Computed values

| Compound | Space group | Method | Result | experiment |
|---|---|---|---|---|
| intermetallic YZr₂ | Cmcm, orthorhombic | DFT-r2SCAN | mean Y Bader volume 22.0 Å3; mean Zr Bader volume 28.2 Å3 | - |
| C₈H₈CaO₈ | P1̄, triclinic | DFT-HSE06 | calculated min. direct gap 3.17 eV; calculated band gap including spin-orbit coupling 3.17 eV | - |
| Y6PdAg5 | Cmmm | DFT-r2SCAN | D(EF) 0.57 per eV per atom | - |
| chromium iron boride (CrFeB₃) | Cmcm, orthorhombic | DFT-r2SCAN | unscreened plasma frequency 2.87 eV; root-mean-square Fermi velocity 2.85 ×10⁵ m/s; electrical resistivity times electron MFP 18.2 ×10⁻¹⁶ Ω m²; smallest principal plasma frequency 2.26 eV; Drude plasma energy (maximum over directions) 3.37 eV; figure of merit ρλ along the optimal transport axis 13.9 ×10⁻¹⁶ Ω m² | - |
| PbCl2-type stannous chloride | - | r2SCAN+rVV10 | cell volume per atom 26.2 Å³/atom | volume = 26.49 Å³/atom (diffraction) |
| strontium calcium zinc selenide (SrCa₂ZnSe₄) | Cmcm, orthorhombic | r2SCAN+rVV10 | E_above_hull 68 meV per atom; E_coh per atom 4.26 eV per atom; mass density 4.40 g cm⁻³ | - |
| intermetallic Pd₂Zn | P3̄m1, trigonal | DFT-r2SCAN | interband ε2 at 0.5 eV 36; interband ε2 at 0.75 eV 54; interband ε2 at 1 eV 51; interband ε2 at 1.25 eV 39; interband ε2 at 1.5 eV 25; interband ε2 at 2 eV 17 | - |
| intermetallic ScZr₁₄Ta | Amm2, orthorhombic | DFT-r2SCAN | electronic density of states N(EF) with SO coupling 1.16 per eV per atom; binding energy per atom relative to free atoms (SOC included) 5.53 eV per atom | - |